ordered CsSn0.5Ge0.5Br3 (space group No. 83) by MACE-MPA-0 (machine-learned potential) → single-crystal elastic constant C44 8.10 GPa, polycrystalline Poisson's ratio ν (Hill average) 0.271, vL (polycrystal) 2.961 km/s, isotropic aggregate VS 1.659 km/s, Debye temperature from elastic constants 163.3 K
TaMo3S5Te3 (space group Pm), +0.8% uniaxial strain along [100] by PBE+D3(BJ) → calculated band gap 0.00 eV
Ba2ZrPbO6 (space group P4/mmm), +1.5% uniaxial strain along [001] by PET-OMAD-S+D3(BJ) (machine-learned potential) → total energy per atom referenced to zero strain 2.375 meV atom⁻¹, uniaxial stress (tension positive) 3.362 GPa
ordered Ge0.5Si2.5C (space group No. 160), (0001) biaxial strain, ε = +1% by PBEsol → calculated band gap 0.00 eV
RhCoPt2 (space group C2/m), -2% uniaxial strain along [001] by SevenNet-l3i5 (machine-learned potential) → atomic volume 14.4 Å³/atom
InBNSb (space group No. 160), uniaxially strained by +1.5% along [11-20] by SevenNet-l3i5 (machine-learned potential) → total energy per atom referenced to zero strain 0.589 meV atom⁻¹, uniaxial stress (tension positive) 0.689 GPa
NiLuP (space group No. 216) by PBE → K0 117 GPa
Ag3Au3Sn2 (space group P-6m2) by optB86b-vdW → density of states within about 0.2 eV of the Fermi energy 0.268 states/eV per atom
InSb by PBE → ΔHf -0.13 eV atom⁻¹; vs measured: formation enthalpy = -30.5 kJ/mol
TlSr (space group No. 221) by PET-MAD-S 1.6 (machine-learned potential) → ΔHf -0.53 eV atom⁻¹
NbInBa2O6 (space group No. 123), (001) biaxial strain, ε = +1% by HSE06@PBE → calculated minimum direct band gap 3.359 eV
ordered In0.5Al0.5P0.5Sb0.375As0.125 (space group No. 160), (0001) biaxial strain, ε = +0.5% by PBE → calculated minimum direct band gap 0.194 eV